{"compound": "Ga2Se3", "space_group": "Cmc21", "method": "HSE06+D3(BJ)", "volume [Å³/atom]": 22.2, "experiment": "Ga2Se3 (Cc): volume 24.56 Å³/atom (diffraction)"}
{"compound": "HfGeSe4", "space_group": "I41/a", "system": "+2.4% [100] uniaxial strain", "method": "PBEsol", "volume [Å³/atom]": 22.5}
{"compound": "Mg3Zn2S3Se2", "space_group": "R3m", "method": "r2SCAN", "lowest optical phonon at the zone centre (negative if imaginary) [cm⁻¹]": 35.19, "mean electronic relative permittivity": 4.687, "long-wavelength refractive index (mean over directions)": 2.165, "birefringence (extraordinary less ordinary index)": -0.066}
{"compound": "ScHfAl4", "space_group": "F-43m", "method": "PBEsol", "bulk modulus [GPa]": 109}
{"compound": "InAl2P2Sb", "space_group": "I-4m2", "method": "PET-OMat-S (machine-learned potential)", "volume [Å³/atom]": 25.6}
{"compound": "Ta2NbRu6Pt3", "space_group": "C2/m", "system": "external pressure of 6 GPa", "method": "r2SCAN+rVV10+SOC", "volume [Å³/atom]": 14.3}
{"compound": "Ti3Cu4", "space_group": "I4/mmm", "system": "-0.5% [001] uniaxial strain", "method": "HISS", "calculated band gap [eV]": 0.00}
{"compound": "Sr2K2NiO2Se2", "space_group": "I4/mmm", "method": "HSE06", "remark": "doubtful", "calculated band gap [eV]": 1.33}
{"compound": "Sr2Al3Zn", "space_group": "R-3m", "method": "OFR2", "remark": "doubtful: it includes the strain energy of another functional's geometry", "energy of formation [eV/atom]": -0.26}
{"compound": "Mg6S5Se", "space_group": "C2/m", "method": "PBEsol", "calculated band gap [eV]": 2.50}
{"compound": "Rb4HI2Cl", "space_group": "Cmmm", "method": "MACE-MPA-0 (machine-learned potential)", "energy of formation [eV/atom]": -1.32}
{"compound": "In2BC2", "space_group": "I4/mmm", "method": "optB86b-vdW", "density of states within about 0.2 eV of the Fermi level [states/eV per atom]": 0.157}